First-principles data

crystal & space group & system & method & remark & atomic volume [Å^3/atom] & experiment \\
\hline
thortveitite-type Sc$_2$Si$_2$O$_7$ & - & ε$_{biax}$ = +2.4% in the (001) plane & rigid-ion Morse (force field) & - & 12.0 & unstrained Sc2Si2O7 (C2/m): volume = 11.47 Å³/atom (diffraction) \\
SnGe6C & P3m1 & +2.25% uniaxial strain along [0001] & LDA & - & 21.0 & - \\
Li$_2$AcInSe$_3$S & Cm & - & GGA-PBEsol & - & 23.6 & - \\
BeSeO$_4$ & I$\bar{4}$ & - & rSCAN & - & 12.9 & - \\
Ba$_2$WO$_5$ & C2/c & - & HSE & - & 16.4 & - \\
ordered Sc$_2$In$_{0.5}$Ga$_{0.5}$C & P$\bar{6}$m2 & - & HSE & - & 17.9 & - \\
Al$_3$BP$_4$ & P$\bar{4}$m2 & - & r²SCAN & - & 18.2 & - \\
InB$_3$P$_2$Sb$_2$ & P3m1 & - & r²SCAN & - & 18.1 & - \\
GdCo$_2$Ge$_2$ & I4/mmm & - & GGA-PBEsol & not the ground state & 15.4 & - \\
PbZn$_4$S$_2$Se$_3$ & R3m & - & MACE-MPA-0 (machine-learned potential) & - & 25.0 & - \\
BiGaO2S & P4mm & - & r²SCAN & - & 16.1 & - \\
MgNb$_2$O$_5$ & Cmcm & - & PET-OMat-S (machine-learned potential) & - & 14.6 & - \\